## Al1 Hf1 Rh1 in Pnma, (001) surface, d_slab = 11.2 Å
r2SCAN results
surface energy: 2.02 J/m2

## ordered Hf0.125Ti0.875N in C2/m, Mo dopant on a Ti site (site 4 of 4), 1 out of 21
SevenNet-0 (machine-learned potential) results
substitution energy E_sub: 3.29 eV

## β-AgI in P63mc
PBEsol results
calculated E_gap: 1.23 eV
experimental value: band gap = 2.8 eV

## CaAu6Zn6 in C2/m, Ga substituting for Zn (site 2 of 2), 1 in 12
r2SCAN+D3(BJ)-ATM results
remark: doubtful: it includes the strain energy of another functional's geometry
substitution energy E_sub: 0.18 eV

## ordered Mg0.75Zn0.25O in Imm2, neutral O vacancy (site 1 of 3), calculated in a cell of 32 atoms
HSE06 results
calculated max. energy gap near E_F: 2.987 eV
calculated electronic gap between occupied and empty levels: 2.987 eV

## TaV2W2Si10 in I4/mmm, Ge substituting for Si (next to 5 Si, 4 V and 1 W), 10% Ge
optB88-vdW results
average DOS within approximately ±0.4 eV of the Fermi level: 0.288 states/eV per atom

## Mo1 Ta3 W3 in R3m, (11-20) surface, d_slab = 4.5 Å
r2SCAN results
surface energy: 3.02 J/m2

## Mg7 Ni1 O8 in P4/mmm, neutral O vacancy (site 3 of 4), relative to the pure elements, supercell of 32 atoms
vdW-DF-cx results
remark: doubtful: it includes the strain energy of another functional's geometry
defect formation enthalpy ΔH_f: 7.07 eV

## Hg1 Se1 Te1 Zn1 in P-4m2, Cu dopant on a Zn site (next to 4 Te), 1 out of 8
r2SCAN results
substitution energy E_sub: 1.04 eV

## C1 S2 Ta2, two-dimensional crystal
PBEsol results
WF: 5.36 eV

## C4 Ti2 V1 W1, (11-20) slab, roughly 8 Å in thickness, outermost Ti sites occupied by Nb
HSE06 results
WF: 4.19 eV

## Ag2GeSTe2 in Cm, Hg substituting for Ag, 1 in 12
r2SCAN results
substitution energy E_sub: 0.15 eV

## In2Si2P3Br3, Cd substituting for In in a sheet, 25% Cd
PBEsol results
remark: doubtful
WF: 5.74 eV

## Mo1 S8 Ti2 W1 in Imm2
r2SCAN+rVV10 results
remark: doubtful: the average over energy may be far from the value at the Fermi level itself, and can even change the other way
average DOS within approximately ±0.4 eV of the Fermi level: 0.269 states/eV per atom

## Al1 Sc1 Ti1 Zr1 in P4/nmm, (100) surface, d_slab = 10.4 Å
WC results
WF: 3.60 eV

## Fr1 Li1 O4 W1 in I-4, Ni dopant on a Li site, 1 out of 4
PBEsol results
remark: doubtful: the cell isn't fully relaxed
total spin magnetic moment of the cell: 1 μB
max. atomic spin moment m_s: 0.884 μB

## O6 Pb1 Sn1 Sr2 in P21/c, (010) surface, d_slab = 8.8 Å
HISS results
remark: doubtful: it includes the strain energy of another functional's geometry
surface energy: 1.19 J/m2

## NiZn13 in C2/m
PBEsol results
cell volume per atom: 13.7 Å^3/atom

## LaRhCoAs2 in P4/nmm
PBEsol results
E_form: -0.95 eV atom⁻¹

## Ge2 Si9 Sn1 in Cm, neutral Sn self-interstitial, relative to the pure elements, supercell of 36 atoms
r2SCAN results
defect formation enthalpy ΔH_f: 4.31 eV

## Ru1 V7 in Im-3m, neutral Ru vacancy, ruthenium-rich, 32 atoms/cell
r2SCAN-L results
remark: doubtful: it includes the strain energy of another functional's geometry
defect formation enthalpy ΔH_f: 4.21 eV

## Ag2 Au6 Zn3 in C2/m, (100) surface, d_slab = 13.9 Å
PBEsol results
average DOS within approximately ±0.2 eV of the Fermi level: 0.335 states/eV per atom

## Co1 Ni1 Ru1 in C2/m, (100) surface, d_slab = 10.5 Å
MACE-MPA-0 (machine-learned potential) results
surface energy: 2.49 J/m2

## Sr2TiO3F2 in P4/nmm, (100) surface, 5.6 Å film
r2SCAN+D3(BJ) results
conduction band minimum below the vacuum level: 2.27 eV